At the DFT (r2SCAN) level, Li$_{5}$BiO [F$\bar{4}$3m, #216] shows a hole mass (harmonic mean over directions) of 0.188 m_e.
At the SevenNet-0+D3(BJ) (machine-learned potential) level, In$_{3}$Ga$_{3}$S$_{2}$Se$_{4}$ [Cm, #8] shows a volume of 26.4 Å³ per atom.
At the DFT (LDA) level, CuGaO$_{2}$ [R3m, #160] shows a density of states within about 0.2 eV of the Fermi level of 0.351 states/eV per atom and a mean Fermi velocity of 1.830 10⁵ m/s.
At the PW91 level, CaH$_{2}$ [P4$_{2}$/mnm, #136] (remark: doubtful: it includes the strain energy of another functional's geometry) shows an energy relative to the Pnma structure of 115.0 meV/atom.
According to DFT-PBE, Zn$_{5}$Se$_{4}$Te [I$\bar{4}$m2, #119] (biaxial ε$_{∥}$ = +1%, (100) plane) has a volume of 25.1 Å³ per atom.
Experimentally, unstrained Cd2Ta2O7 (Fd-3m) has a band gap of 3.35 eV. At the HSE06@PBE level, Cd2Ta2O7 [Fd-3m] (+3% biaxial strain in the (001) plane) shows a calculated band gap of 3.38 eV.
According to DFT-PBE, Cu2ZnHfS4 [I-4] (+1% uniaxial strain along [110]) (remark: doubtful) has a hole mass (harmonic mean over directions) of 0.802 m_e.
At the DFT (r2SCAN) level, CaZr$_{4}$O$_{8}$ [R$\bar{3}$m, #166] (remark: doubtful: it includes the strain energy of another functional's geometry) shows a formation energy of -3.32 eV per atom.
At the DFT-PBEsol level, TiMoAlC [P$\bar{3}$m1, #164] (biaxial ε$_{∥}$ = +1%, (0001) plane) shows a density of states within about 0.2 eV of the Fermi level of 0.299 states/eV per atom, an energy relative to the unstrained cell of 2.535 meV/atom and a mean in-plane stress, positive in tension of 3.196 GPa.
At the DFT-PBE level, a sheet of MoSSe (+0.5% uniaxial strain in its plane, at right angles to a shortest lattice vector) (remark: doubtful) shows an electron affinity of 4.29 eV.
According to RPBE, zinc-blende GaBi (biaxial ε$_{∥}$ = -1%, (110) plane) has a density of states within about 0.2 eV of the Fermi level of 0.114 states/eV per atom, an energy relative to the unstrained cell of 1.090 meV/atom and a mean in-plane stress, positive in tension of -0.637 GPa.
As measured, unstrained BN (hexagonal, AA' stacking, P63/mmc) has a highest zone-centre phonon of 1367 cm⁻¹ (infrared spectroscopy). At the DFT-PBEsol level, wurtzite BN (under uniaxial strain of +3% in the [11$\bar{2}$0] direction, other dimensions fixed) (remark: without LO-TO splitting) shows a highest zone-center phonon of 1099 cm⁻¹.
According to DFT (LDA), CdZn$_{2}$S$_{3}$ [P3m1, #156] (biaxial ε$_{∥}$ = -2.4%, (0001) plane) has an energy relative to the unstrained cell of 10.47 meV/atom and a mean in-plane stress, positive in tension of -3.499 GPa.
According to DFT-PBE, Fe2PtNi [P2/m] (+3% uniaxial strain along [010]) has a magnetic moment of 1.63 μB per atom.
At the DFT-PBEsol level, SnSiC2 [P3m1] shows a bulk modulus of 170 GPa.
At the PBE+D3(BJ) level, MgSnO$_{2}$ [P4mm, #99] shows a calculated smallest direct gap of 1.937 eV.
At the rev-vdW-DF2 level, Sn$_{2}$Ge$_{2}$SSe$_{3}$ [Pm, #6] (+3.6% shear deformation between [010] and [001]) shows a mean distance to the nearest neighbour of 2.637 Å, a shortest distance from Se to its first shell of neighbours of 2.575 Å and a longest distance from Se to its first shell of neighbours of 2.804 Å.
At the DFT-PBEsol level, Cu2SeSO8 [Amm2, No. 38] shows a largest spin moment on one atom of 0.641 μB.
At the DFT-PBEsol level, WAs [I4$_{1}$md, #109] shows a volume of 16.0 Å³ per atom.
At the DFT-PBE level, VNbO$_{4}$ [P$\bar{4}$2$_{1}$m, #113] shows a magnetic moment of 0.33 μB per atom.
At the DFT (r2SCAN) level, SnGeSi$_{2}$O$_{8}$ [P1, #1] shows a calculated band gap of 3.80 eV.
According to DFT-PBEsol, Ti$_{4}$C$_{3}$ [R3m, #160] (under uniaxial strain of +2% in the [0001] direction, other dimensions fixed) has a density of states within about 0.2 eV of the Fermi level of 0.395 states/eV per atom, an energy relative to the unstrained cell of 3.861 meV/atom and a uniaxial stress, positive in tension of 5.531 GPa.
At the HSE06@PBE level, CaIn$_{2}$P$_{2}$ [P6$_{3}$/mmc, #194] shows a calculated smallest direct gap of 1.343 eV.
At the optB88-vdW level, TiF$_{2}$Br$_{2}$ [Cmmm, #65] (+1.6% (010) biaxial strain, out-of-plane dimension fixed) shows an energy relative to the unstrained cell of 5.940 meV/atom and a mean in-plane stress, positive in tension of 2.345 GPa.
According to MACE-MPA-0 (machine-learned potential), HfZrSi$_{2}$O$_{8}$ [I$\bar{4}$m2, #119] (biaxial ε$_{∥}$ = -3%, (001) plane) has a lowest optical phonon at the zone centre (negative if imaginary) of 112.3 cm⁻¹.
As measured, GaN (wurtzite, P63mc) has a bulk modulus of 187 GPa (bulk material, high-pressure X-ray diffraction). At the optB88-vdW level, zinc-blende GaN shows a bulk modulus of 170 GPa.
According to SevenNet-0+D3(BJ) (machine-learned potential), CsLiS2 [P3m1] has a lowest optical phonon at the zone centre (negative if imaginary) of -138.1 cm⁻¹.
Measurements on ZrB2 (P6/mmm) find a volume of 10.18 Å³/atom (diffraction). At the DFT (LDA) level, AlB2-type ZrB$_{2}$ [P6/mmm, #191] shows a volume of 9.9 Å³ per atom.
At the DFT (r2SCAN) level, HfZr3O8 [Pmm2] (+2.4% biaxial strain in the (100) plane) shows a lattice constant a of 3.529 Å, a lattice constant b of 7.356 Å, a lattice constant c of 5.337 Å, a density of 6.954 g/cm³, a mean distance to the nearest neighbour of 2.058 Å and a shortest distance from Hf to its first shell of neighbours of 2.036 Å.
At the DFT-PBE level, KLiAu2S2 [Amm2] (+0.8% biaxial strain in the (001) plane) shows a calculated band gap of 1.88 eV.
According to DFT-PBE, AgCd2CCl [P4/mmm] (+1.5% shear strain between [100] and [001]) has an energy relative to the unstrained cell of 0.228 meV/atom and a shear stress of 0.256 GPa.
Experimentally, SrSnO3 (Pnma) has a volume of 13.07 Å³/atom (diffraction). At the optB88-vdW level, cubic SrSnO3 [Pm-3m] shows a volume of 14.0 Å³ per atom.